* orthorhombic Si2ON2 (Cmc21): HSEsol C33 334 GPa, C44 143 GPa, C66 79.4 GPa
* orthorhombic Rb2CuCl4 (Cmce): PBE0 C33 15.3 GPa, C44 11.7 GPa, C66 5.4 GPa
* MgAgAs-type ErPdSb: HSE06 C33 157 GPa, C44 56.0 GPa, C66 56.0 GPa
* ilmenite FeTiO3 (R-3): RPBE C33 207 GPa, C44 40.8 GPa, C66 66.5 GPa
* rock-salt SnTe (Fm-3m): BEEF-vdW C33 104 GPa, C44 15.8 GPa, C66 15.8 GPa [measured: C44 11.72 GPa (298 K)]
* paraelectric SbSI: revPBE+D3 C33 41.7 GPa, C44 33.6 GPa, C66 16.7 GPa
* 3C-SiC (F-43m): PBE C33 383 GPa, C44 239 GPa, C66 239 GPa [measured: C44 256 GPa (zinc blende (3C, beta), quoted earlier experiment)]
* orthorhombic CrOCl (Pmmn): optB86b-vdW C33 30.8 GPa, C44 13.5 GPa, C66 43.9 GPa
* Ti2InC MAX phase: revPBE+D3 C33 286 GPa, C44 104 GPa, C66 122 GPa
* alpha-Zr: r2SCANh C33 174 GPa, C44 43.6 GPa, C66 51.0 GPa [measured: C33 166 GPa (hexagonal, single crystal, 298 K), C44 32 GPa (hcp, single crystal, 298 K), C66 35.5 GPa (α, single crystal)]
* θ-CuAl2 (I4/mcm): optB88-vdW C33 180 GPa, C44 19.9 GPa, C66 42.8 GPa
* cubic C (Fd-3m): MS2 C33 1125 GPa, C44 598 GPa, C66 598 GPa [measured: C44 550 GPa (diamond, single crystal, 298 K)]